DFT results

| compound | space group | case | observed | theory | remark | result |
|---|---|---|---|---|---|---|
| Au3Sr2Si | R-3m | - | - | PET-OMat-S (machine-learned potential) | - | volume 23 Å^3/atom |
| ScLi2BS4 | I-4 | - | - | HSE06 hybrid DFT | - | calculated energy band gap 3.4 eV |
| PbMgCs2Te4 | I-42m | - | - | DFT (PBEsol) | doubtful | static k value 12 |
| GaY3N | Pm-3m | uniaxial strain ε = -0.8% along [001] | - | DFT-LDA | - | near-Fermi-level density of states (DOS, window half-width ≈ 0.2 eV) 0.338 states/eV per atom; E(ε) − E(0) 0.905 meV per atom; uniaxial tensile stress (negative in compression) -1.733 GPa |
| Sb2Te | P4/nmm | - | - | rVV10 | - | calculated energy band gap 0.0 eV |
| IrRuSc2 | P4/mmm | - | - | OFR2 | - | volume 16 Å^3/atom |
| BaGeAs | P-6m2 | - | - | HSE06 hybrid DFT | - | heat of formation -0.7 eV/atom |
| Mg5NiO6 | C2/m | - | - | DFT (PBEsol) | - | G_H 119.7 GPa; Young's modulus (Voigt–Reuss–Hill average) 289.6 GPa; largest local spin magnetic moment μ_spin 1.550 Bohr magnetons; Voigt-Reuss-Hill Poisson ratio ν_VRH 0.210; longitudinal sound velocity v_l (polycrystalline) 8.881 km s⁻¹; transverse wave speed c_T in a polycrystalline solid 5.382 km s⁻¹ |
| Ca2AuSb | Fm-3m | - | - | PET-OMat-S (machine-learned potential) | - | volume 27 Å^3/atom |
| AlPOSe3 | P1 | - | - | r2SCAN meta-GGA | doubtful | electron band mass 0.83 m_e |
| AlMg2B6 | R-3m | - | - | PET-OMAD-S (machine-learned potential) | - | transverse wave speed c_T in a polycrystalline solid 6.661 km s⁻¹; elastic Debye temperature θ_D 1049 K |
| Pt3Rh | Pm-3m | - | - | r2SCAN meta-GGA | - | volume 15 Å^3/atom |
| Ag4CaP2 | Cmmm | - | - | HISS | - | volume 19 Å^3/atom |
| SnSb3 | R-3m | - | - | DFT (PBEsol) | - | near-Fermi-level density of states (DOS, window half-width ≈ 0.2 eV) 0.357 states/eV per atom |
| Zr4PdAu | P4/mmm | - | - | DFT (PBEsol) | - | elastic constant C33 152.9 GPa; elastic constant C44 72.46 GPa; direction-averaged ω_p 3.811 eV; Drude ħω_p (ab-plane component) 4.051 eV; c-axis Drude plasma frequency 3.278 eV; product of resistivity and electron mean free path, averaged over directions 17.40 10⁻¹⁶ Ω m² |
| γ-Sr2GeSe4 | - | - | band gap = 2.0 eV (optical) | r2SCANh | - | calculated smallest direct gap 2.762 eV |
| Si2Ge3C | Imm2 | at 20 GPa | - | DFT-LDA | - | near-Fermi-level density of states (DOS, window half-width ≈ 0.2 eV) 0.060 states/eV per atom |
| Sc2GeSb2Te7 | P-3m1 | (0001) in-plane biaxial strain of -1% | - | r2SCAN+rVV10 | - | ε_⊥ (normal to the (0001) plane) 0.754 % |
| hexagonal diamond Sn | P63/mmc | -1.5% biaxial strain in the (0001) plane, other dimensions held | - | r2SCAN meta-GGA | - | wavenumber of the lowest-lying optical phonon at the Brillouin zone centre (negative if imaginary) 27.79 cm^-1 |
| SrGe5Te6 | C2/m | - | - | PET-OMat-S (machine-learned potential) | without LO-TO splitting | maximum zone-center phonon frequency (no LO-TO splitting) 156 cm^-1 |
| PtRu | Pmma | - | - | r2SCAN meta-GGA | - | volumetric mass density 17.07 g/cm³; mean nearest-neighbour (NN) spacing 2.693 Å; cell parameter a 4.429 Å; unit-cell parameter b 2.742 Å; cell length c 4.746 Å; average distance from the Ru site to its 12 nearest neighbors 2.728 Å |
| Al3IrLa | I4mm | - | - | SevenNet-0 (machine-learned potential) | doubtful: it relaxed to a cell whose proportions differ from the given one's by over 8% | G_H 24.76 GPa; Young's modulus (Voigt–Reuss–Hill average) 68.87 GPa; elastic constant C11 136.1 GPa; elastic constant C12 71.88 GPa; elastic constant C13 98.45 GPa; elastic constant C33 149.8 GPa |
| Ag5InGe | P4/mmm | - | - | DFT-LDA | doubtful: it includes the strain energy of another functional's geometry | heat of formation 0.1 eV/atom |
| AgPdMg2 | P4/mmm | - | - | SCAN+rVV10 | - | volume 16 Å^3/atom |